formula	symmetry	system	method	V/N [Å^3/atom]	measured
C2Br6Zn	P21/c	at 2 GPa	LDA	23.7	-
dibarium trisilicate (Ba2Si3O8)	P21	under biaxial strain of -0.75% in the (001) plane	PBEsol+D3(BJ)	14.8	unstrained Ba2Si3O8 (P21): volume 15.67 Å³/atom (diffraction)